Computed values

| crystal | symmetry | system | theory | remark | result | measured |
|---|---|---|---|---|---|---|
| orthorhombic NaSCN | Pnma, no. 62 | - | DFT-r2SCAN | - | elastic shear modulus 7.9 GPa; Young's modulus (Y) 21 GPa | - |
| hexagonal Y-Co-Ga compound YCo2Ga3 | P6/mmm, no. 191 | - | DFT-r2SCAN | - | largest local moment 0.92 μB; spontaneous magnetization 0.00 T; magnitude of the spin polarization at the Fermi level 0.00 %; energy by which FM order is favored over the best competing order -14 meV per magnetic atom | - |
| monoclinic Zr2Ta3Ge4 (zirconium tantalum germanide) | P2_1/c, no. 14 | - | DFT-r2SCAN | - | bulk modulus K 174 GPa | - |
| rhombohedral Mg2Rh3Si (magnesium rhodium silicide) | R-3m, no. 166 | (10-11)-oriented surface | DFT-r2SCAN | - | γ_surf 1.6 J m-2 | - |
| BeIn2S4 | I-42m | - | DFT-r2SCAN | - | net spin moment 0.0 Bohr magnetons per atom | - |
| monoclinic Fe7Ti3O15 (iron titanium oxide) | Cc, no. 9 | - | DFT-HSE06 | - | bulk modulus calculated with the HSE06 hybrid functional 196.7 GPa; elastic shear modulus μ at the HSE06 level 77 GPa; E (HSE06) 204 GPa | - |
| orthorhombic Mn2FeGe3 (manganese iron germanide) | Cmmm, no. 65 | - | DFT-r2SCAN | - | bulk modulus K 128 GPa | - |
| hexagonal Sr3GaN3 (strontium gallium nitride) | P6_3/m, no. 176 | - | HSE06, on r2SCAN's cells | - | dE_g/dP (HSE06) 24.5 meV per GPa; volume deformation potential a_V of the HSE06 bandgap -1.65 eV | - |
| cubic HfSnF6 (hafnium tin fluoride) | Fm-3m, no. 225 | - | the RPA on the bulk modulus (on r2SCAN's orbitals) | - | random phase approximation (RPA) bulk modulus B 57.1 GPa | - |
| rhombohedral Ca3TeO6 | R-3, no. 148 | - | DFT-r2SCAN | - | net spin moment 0.0 Bohr magnetons per atom | - |
| tetragonal GeV2O6 | P4_2/mnm, no. 136 | - | r2SCAN+U | - | ρ 5.18 g/cm^3; energy above the convex hull of competing phases -1 meV per atom | - |
| Zr2MoIn | P4/mmm | - | DFT-r2SCAN | - | bulk modulus K 123 GPa | - |
| spinel HgCr2O4 | - | - | derived from the RPA on the spins' coupling (on r2SCAN+U's orbitals) | too small to rank the orders | ΔE_RPA = E(FM) − E(lowest antiparallel order) -3.7 meV per magnetic atom | - |
| monoclinic NaBiO2 (sodium bismuth oxide) | C2/c, no. 15 | - | DFT-r2SCAN | - | average voltage vs. Li down to 1.5 V 1.69 V; specific capacity for lithium down to 1.5 V 406 mAh/g; relative volume change upon reaction with lithium down to 1.5 V 68 %; fraction of the capacity that full reduction of Bi could account for 75 % | - |
| tetragonal Ga4GeSb2Se | I-42m, no. 121 | - | r2SCAN+rVV10 | - | bulk modulus K 58 GPa | - |
| CaSn(BO3)2 | R-3 | (10-14) surface | DFT-r2SCAN | - | γ_surf 0.9 J m-2 | - |
| 1T-TiTe2 | P-3m1 | - | r2SCAN+D4 | - | volume per atom 28 A^3/atom | volume = 26.76 Å³/atom (diffraction) |
| hexagonal Hf6RuSb2 (hafnium ruthenium antimonide) | P-62m, no. 189 | (11-21)-oriented surface | DFT-r2SCAN | - | γ_surf 1.7 J m-2 | - |
| tetragonal ScFe4Ge2 (scandium iron germanide) | P4_2/mnm, no. 136 | - | DFT-r2SCAN | - | ρ 6.91 g/cm^3; energy above the convex hull of competing phases 74 meV per atom; cohesive energy (E_coh) 4.58 eV atom⁻¹; density of states at the Fermi energy 0.62 per eV per atom | - |
| orthorhombic Ca2HfO4 (calcium hafnium oxide) | Pbam, no. 55 | - | PET-MAD corrected by r2SCAN, by classical dynamics at 300 K | - | α_L(300 K) from MD with a DFT-corrected MLIP 11.7 ppm/K | - |
| orthorhombic NaCuS2 (sodium copper sulfide) | Pnnm, no. 58 | (101)-oriented surface | r2SCAN+rVV10 | may be polar | γ_surf 0.5 J m-2 | - |
| tetragonal Y2NpS3 (yttrium neptunium sulfide) | I4/mmm, no. 139 | - | DFT-r2SCAN | - | largest local moment 3.59 μB; spontaneous magnetization 0.00 T; magnitude of the spin polarization at the Fermi level 0.00 %; energy by which FM order is favored over the best competing order -97 meV per magnetic atom | - |
| tetragonal NbTe4 (niobium telluride) | P4/mcc, no. 124 | (110)-oriented surface | r2SCAN+rVV10 | - | WF 4.0 eV | - |
| monoclinic C6H8O2N3Cl | P2_1/c, no. 14 | - | r2SCAN+D4 | - | ρ 1.62 g/cm^3; energy above the convex hull of competing phases 411 meV per atom | - |
| monoclinic BaSc2F8 (barium scandium fluoride) | C2, no. 5 | - | DFT-r2SCAN | - | net spin moment 0.0 Bohr magnetons per atom | - |
| (100) orthorhombic C4H4N2 surface | Pnnm, no. 58 | - | r2SCAN+rVV10 | - | γ_surf 0.2 J m-2 | - |
| rhombohedral As2Te2Se | R-3m, no. 166 | - | DFT-r2SCAN | - | net spin moment 0.0 Bohr magnetons per atom | - |
| triclinic Pb3Ga4O12 (lead gallium oxide) | P-1, no. 2 | - | DFT-r2SCAN | - | theoretical bandgap energy 0.6 eV | - |
| tetragonal Ca-Ir-In compound Ca2IrIn8 | P4/mmm, no. 123 | - | DFT-r2SCAN | - | net spin moment 0.0 Bohr magnetons per atom | - |
| orthorhombic MgNi2Si2 (magnesium nickel silicide) | Cmcm, no. 63 | - | DFT-r2SCAN | - | formation energy -0.4 eV atom⁻¹ | - |
| tetragonal Zn4Se3S | I-42m, no. 121 | - | DFT-HSE06 | - | theoretical smallest direct band-gap energy E_g,dir 2.62 eV; bandgap calculated with spin–orbit coupling (SOC) 2.50 eV | - |
| (103) orthorhombic MnSc2Se2S2 surface | Imma, no. 74 | - | DFT-r2SCAN | - | γ_surf 0.7 J m-2 | - |